DFT results

Crystal, Space group, Case, Method, Remark, Volume per atom [Å^3/atom], experimental value
Li2TlAlSe4, #82, "biaxial ε∥ = -2%, (001) plane", MS2, -, 24.6, -
LiVO2, #166, -, DFT-PBEsol, -, 8.2, -
L12 Mn3Ge, -, -, LAK, doubtful, 16.0, -
Sr2Hg4AlInSi2, #5, -, r2SCAN+SOC, -, 23.7, -
MnZn3Se4, P-42m, -, MACE-MPA-0 (machine-learned potential), -, 24.2, -
AlNb4, #12, -, DFT-HSE06, -, 17.5, -
Ta4NiCo, #97, -, EAM (force field), -, 15.6, -
ScInAuAl, #47, -, DFT-HSE06, -, 19.1, -
Ge5C, #187, -, DFT-r2SCAN, -, 19.1, -
Ta5NbN6, #139, -, DFT-HSE06, -, 12.6, -
Ba2As, #139, -, HSE03, -, 38.2, volume = 38.07 Å³/atom (diffraction)
CV2, #164, uniaxial strain ε = +1% along [0001], GFN1-xTB (tight binding), -, 10.8, unstrained CV2 (Pbcn): volume = 10.99 Å³/atom (diffraction)
Rb2PtC2, #164, -, rSCAN, -, 26.3, volume = 26.08 Å³/atom (diffraction)
InGaNAs, #31, -, DFT-r2SCAN, -, 18.7, -
MgIn2HfO6, #146, uniaxial strain ε = -4.5% along [11-20], DFT-PBEsol, -, 11.9, -
Zr2C (dizirconium carbide), #164, -, HSEsol, -, 17.0, -
NaBeAs, #129, -, PET-OMat-S+D3(BJ) (machine-learned potential), -, 16.5, NaBeAs (P63/mmc): volume = 18.85 Å³/atom (diffraction)
ZrTa2C, #65, "biaxial ε∥ = +2%, (001) plane", r2SCAN+SOC, -, 16.8, -
ZnCd3STe3, #8, -, HSEsol+SOC, -, 29.8, -
GaAlB2Sb4, #25, -, PBE0+SOC, -, 23.1, -
B2NP, #122, at p = 6 GPa, DFT (LDA), -, 8.1, -
Be2SnGeAs4, #82, "biaxial ε∥ = +1%, (001) plane", DFT-r2SCAN, -, 21.3, -
CdSb2, #98, -, DFT (LDA), -, 29.3, -
Cu2AlInW4O16, C2, -, PET-MAD-S 1.6 (machine-learned potential), -, 11.1, -